Simulation summary

Fe2MnSi (Fm-3m)
functional: r²SCAN+rVV10
a-axis lattice constant: 5.555 Å
expt.: a = 5.663 Å (L2_1 full Heusler, 300 K, powder XRD)

anatase TiO2
functional: BEEF-vdW
a-axis lattice constant: 3.811 Å
length of lattice vector c: 9.716 Å
expt.: a = 3.79, c = 9.51 Å (anatase)

LiAl(PO4)(OH) (P-1)
functional: revPBE+D3
a-axis lattice constant: 5.026 Å
b lattice parameter: 5.214 Å
length of lattice vector c: 7.024 Å
lattice angle α: 106.51 deg
lattice angle β: 109.13 deg
unit-cell parameter γ: 98.22 deg
expt.: a = 5.18, b = 7.15, c = 5.04 Å (triclinic montebrasite, structure determination from earlier work, on the paper's own axes)

rock-salt NiO
functional: r²SCAN+rVV10
local spin moment on Ni: 1.57 μ_B
expt.: ordered moment = 1.9 μB (for Ni)